Formula	Space group	System	Functional	Volume [Å³/atom]	expt.
Pu-Ag-Hg compound Pu5AgHg2	Cmcm, #63	-	DFT-r2SCAN	27.4	-
aluminum germanide (Al6Ge)	Amm2, #38	-	DFT-r2SCAN	17.2	-
gadolinium ruthenium oxide (Gd2RuO5)	P21/c, #14	-	DFT-r2SCAN	12.0	-
Ba3ScRhBi4	C2/m	-	DFT-r2SCAN	35.8	-
scandium indium sulfide (ScInS2)	P63/mmc, #194	-	DFT-r2SCAN	22.5	-
hafnium iron cobalt nitride (Hf3FeCo2N)	Fd-3m, #227	-	DFT-r2SCAN	14.1	-
Ge2Se5	C2221, #20	-	r²SCAN+rVV10	27.9	-
Mg5As2Te2	P-3m1	-	r²SCAN+rVV10	26.1	-
bismuth rhodium ruthenium oxide (BiRhRuO6)	Pc, #7	-	r²SCAN+rVV10	11.5	-
sodium calcium antimonide (NaCaSb)	Pnma, #62	-	DFT-r2SCAN	29.1	-
ordered Ga0.75Al0.25N	P3m1, #156	-	DFT-HSE06	11.1	-
titanium zinc silicide (Ti2Zn3Si)	Pmma, #51	-	DFT-r2SCAN	14.5	-
Ti-Nb-Al compound Ti2NbAl2	Cmmm, #65	-	DFT-r2SCAN	16.6	-
Ti4Fe4La8GeAsP2N12	Pm, #6	-	DFT-r2SCAN	15.8	-
Sn2GeO4	P21/c, #14	-	r²SCAN+rVV10	15.3	-
PrZrCl7	P-1	-	r²SCAN+rVV10	27.5	-
AlMgGeN3	I-42d, #122	-	DFT-r2SCAN	11.2	-
Zr-Ti compound ZrTi2	P6/mmm, #191	-	DFT-r2SCAN	19.6	-
Mo2Si2O7	P21/c, #14	-	r²SCAN+U	11.3	-
Y-Co-Ir compound Y4Co19Ir	Imm2, #44	-	DFT-r2SCAN	14.0	-
nickel vanadium telluride (NiVTe2)	Pmna, #53	-	r²SCAN+rVV10	21.9	-
CuPI5	P3, #143	-	r²SCAN+rVV10	37.0	-
hafnium copper silicide (Hf2CuSi3)	P63/mmc, #194	-	DFT-r2SCAN	14.6	-
Ti-Mn-Co compound Ti2MnCo	Fm-3m, #225	-	DFT-r2SCAN	12.9	-
La2SiOSe4	P21, #4	ISPIN = 1	r²SCAN+rVV10	24.1	-
Ba-Zn-Bi compound Ba3Zn3Bi4	Pnma, #62	-	DFT-r2SCAN	33.1	-
TiBe3MgB3P3O18	P-6c2, #188	-	DFT-HSE06	10.8	-
gallium tin oxide (Ga2Sn2O5)	P21, #4	-	r²SCAN+rVV10	13.9	-
copper indium antimonide (Cu3In2Sb4)	I4/mcm, #140	-	r²SCAN+rVV10	20.7	-
tungsten germanide (W2Ge)	I4/mcm, #140	-	DFT-r2SCAN	15.3	-
titanium vanadium hydride (Ti2V3H)	I-4m2, #119	-	DFT-r2SCAN	13.1	-
brannerite-type V2MgO6	-	-	DFT-r2SCAN	11.2	volume 11.28 Å³/atom (diffraction)